| crystal | symmetry | system | experiment | theory | remark | calculated band gap [eV] |
|---|---|---|---|---|---|---|
| Ge3Si | P3m1 | - | - | TM | - | 0.22 |
| zinc-blende boron monophosphide | F4̄3m, cubic | - | band gap = 2.0 eV (300 K) | GW (G0W0@HSE06) | - | 2.26 |
| monoclinic HfCaGeO₅ | C2/c, monoclinic | under biaxial strain of +3% in the (001) plane | - | HSE06 | - | 5.40 |
| tetragonal Cu₄Au | I4/m, tetragonal | - | - | LDA | - | 0.00 |
| monoclinic V₂GaCrO₈ | C2/m, monoclinic | - | - | HSE06 | - | 3.98 |
| hexagonal CdKP | P6₃/mmc, hexagonal | - | - | vdW-DF3-opt1 | - | 0.28 |
| trigonal SrBa₂As₂ | P3̄m1, trigonal | - | - | HSE06 | - | 0.98 |
| tetragonal hafnium zirconate | P4̄2₁m, tetragonal | lattice fixed to that of HfTiO₄ | - | DD-RSH-CAM | - | 6.90 |
| orthorhombic potassium metaniobate | Amm2, orthorhombic | sheared by +1.12% between the [001] and [100] axes | - | PBEsol | - | 2.02 |
| NiAs-type SnAu | - | under uniaxial strain of +0.5% in the [112̄0] direction | unstrained SnAu (B8_1, P63/mmc): band gap = 0 eV (a metal, no gap) | SOGGA | - | 0.00 |
| monoclinic Pb₅SrTe₆ | C2/m, monoclinic | under biaxial strain of +1.5% in the (010) plane | - | r2SCAN+rVV10 | - | 1.37 |
| cubic InRuSr₂O₆ | Fm3̄m, cubic | - | - | PBEsol | not the ground state | 0.24 |